[DFT-PBEsol] FeMnB2 [Pmc2_1]: formation energy = -0.49 eV/atom
[SevenNet-l3i5 (machine-learned potential)] ordered Sb2Se1.5Te1.5 [C2/m], free-standing 2D crystal, 1 layer thick (remark: doubtful: it includes the strain energy of another functional's geometry): formation energy = -0.19 eV/atom
[PET-MAD-S 1.6 (machine-learned potential)] YTi2AlN4 [P-42m]: formation energy = -1.51 eV/atom
[optB88-vdW] Na3BP2 [P2_1/c] (remark: doubtful: it includes the strain energy of another functional's geometry): formation energy = -0.43 eV/atom
[DFT-r2SCAN] ordered Cd0.8Hg0.2S [R3m]: formation energy = -0.67 eV/atom
[WC] Al2S3 [R-3c]: formation energy = -1.19 eV/atom [lab value: Al2S3 (P61): formation enthalpy -172.9 kcal/mol (298 K, combustion microbomb calorimetry)]
[DFT (LDA)] ordered Ge0.5Si0.5O2 [I4_1md] (remark: doubtful: it includes the strain energy of another functional's geometry): formation energy = -2.60 eV/atom
[PET-OMat-S (machine-learned potential)] HfMn2 [P63/mmc]: formation energy = -0.31 eV/atom [lab value: formation enthalpy -60.9 kJ/mol, or -0.2104 eV/atom (powder, high-temperature direct synthesis calorimetry)]